Crystal & Space group & Case & Method & Remark & Ionisation energy [eV] & experiment \\
\hline
pyrite-type RuSe2 & - & (0 0 1) slab, d_slab = 8.9 Å & r2SCAN & - & 5.08 & - \\
Ga1 P1 & - & (110)-oriented film, with a thickness of about 10 Å & PBE & - & 5.29 & - \\
ordered BiSbSe0.5TeS1.5 & - & 2D form & LDA & - & 5.63 & - \\
Ga6 S1 Se2 Te3 & - & 2D form & rev-vdW-DF2 & doubtful & 5.21 & - \\
alpha-quartz BeF2 & P3121 & (0001) slab, d_slab = 8.7 Å & LDA & - & 10.00 & - \\
wolframite-type ScNbO4 & P2/c & (0 0 1) slab, d_slab = 10.1 Å & r2SCAN & - & 7.02 & - \\
PbCl2-type BaCl2 & - & (0 1 0) slab, d_slab = 9.4 Å & PBEsol & - & 6.67 & - \\
Ge1 S1 & - & 2D form & PBE & - & 4.97 & - \\
Ge2 N2 O1 & Cmc21 & (0 1 0) slab, d_slab = 5.8 Å & PBEsol & - & 6.33 & - \\
C2 Mn1 O6 & P21/c & 2D form, 1 layer thick & PBE+D3(BJ) & - & 8.44 & - \\
ordered In0.4Al0.6As & R3m & (11-20) slab, d_slab = 8.3 Å & PBE & - & 5.07 & - \\
HT-clinoenstatite MgSiO3 & - & (0 0 1) slab, d_slab = 4.9 Å & PBE+D3 & - & 5.62 & - \\
ordered Cd0.5Zn0.5Se & R3m & (11-20) slab, d_slab = 4.1 Å & PBEsol & - & 5.79 & - \\
scheelite SrWO4 & - & (0 0 1) slab, d_slab = 8.9 Å & PBEsol & - & 7.27 & - \\
ordered AgCl0.5Br0.5 & R-3m & (11-20) slab, d_slab = 3.9 Å & PBE+D3(BJ) & - & 6.09 & - \\
I2 Te2 Th1 & C2/m & 2D form, 1 layer thick & HSE06 & - & 6.00 & - \\
Ge2SiC3 & Cm & (010) surface, 9.6 Å film & RPBE & - & 4.52 & - \\
InAlGa2P4 & Cm & (010) surface, 4.0 Å film & PBE+D3(BJ) & - & 5.78 & - \\
WMoSSe3 & Cm & sheet, 2 layers & r2SCAN+rVV10 & doubtful & 5.50 & - \\
zinc-blende BP & F-43m & (110) surface, 14.4 Å film & PBEsol & - & 5.48 & - \\
Te1 Zn1 & - & (1 1 0) slab, d_slab = 6.4 Å & HSE06 & - & 5.64 & ionisation energy = 5.75 eV ((110) face) \\
arsenopyrite FeAsS & - & (0 1 0) slab, d_slab = 5.6 Å & r2SCAN+rVV10 & doubtful & 5.17 & - \\
cubic K2SiF6 & Fm-3m & (1 1 0) slab, d_slab = 8.8 Å & r2SCAN & - & 8.79 & - \\
Bi1 Sb1 Te3 & P2/m & 2D form, 2L & LDA & - & 4.88 & - \\